First-principles data

## MgCdHg2Se4 in P3m1, P3m1 ordered phase, 20% dissimilar pairs
HSE06 results
calculated band gap: 0.76 eV

## ordered MgSe0.125Te0.875 in Fmm2, biaxially strained by +1.5% in the (100) plane, cell otherwise fixed
TASK results
mean electron mass: 0.32 electron masses

## Cu2Zn2F7 in C2/m, cell parameters taken from Ag2Zn2F7
PBEsol results
mean distance to the nearest neighbour: 1.920 Å
mean distance from the Cu site to its 6 nearest neighbours: 2.249 Å

## Zn3Bi2 in P-3m1
PBEsol results
remark: without LO-TO splitting
top optical phonon: 152 cm⁻¹

## PtCu6 in Fmmm
r2SCAN results
energy of formation: 0.02 eV per atom

## Co4Ag in R-3m, cell parameters taken from Co4Cu
PBEsol+DMFT results
calculated band gap: 0.00 eV

## palmierite-type Ba3Nb2O8, 1.5 GPa
PBEsol results
volume: 16.6 Å³ per atom
lab value: Ba3Nb2O8 (R-3m) at ambient pressure: volume = 17.29 Å³/atom (diffraction)

## UCo4B in P6/mmm
PBEsol results
remark: doubtful
net moment: 0.13 μB per atom